Crystal, Space group, Case, Method, Average volume per atom [A^3/atom], expt.
paraelectric SbSI, Pnma, -, r2SCAN+D3(BJ), 30.1, volume = 29.49 Å³/atom (diffraction)
cubic K2PbCuI6, "Fm-3m, cubic", -, revPBE, 44.4, -
Zn5Se4Te, Imm2, -, PET-OMAD-S (machine-learned potential), 23.4, -
rhombohedral W4Cr, "R-3m, rhombohedral", -1% biaxial strain in the (11-20) plane, DFT (PBE), 15.1, -
Cs2AgInCl6 double perovskite, Fm-3m, -, DFT (PBE), 30.2, "volume = 28.68 Å³/atom (213 K, diffraction)"
monoclinic TaNb3P4, "Cc, monoclinic", Cc order with 38% unlike pairs, DFT (PBEsol), 15.5, -
trigonal HfSiC2, "P3m1, trigonal", -, PET-OMAD-S (machine-learned potential), 13.0, -
rutile SnO2, P42/mnm, +3.6% biaxial strain in the (001) plane, LAK, 12.9, unstrained SnO2 (P42/mnm): volume = 11.91 Å³/atom (diffraction)
ZrTe2, Cmce, -, r2SCAN+rVV10, 32.0, -
rhombohedral PbLa2TiO6, "R-3, rhombohedral", at 4.5 GPa, DFT (PBE), 14.7, -
rhombohedral GeBiSbSe4, "R3m, rhombohedral", -, rev-vdW-DF2, 26.7, -
rock-salt zirconium nitride, -, -1.6% uniaxial strain along [001], rSCAN, 11.8, unstrained ZrN (Fm-3m): volume = 11.99 Å³/atom (diffraction)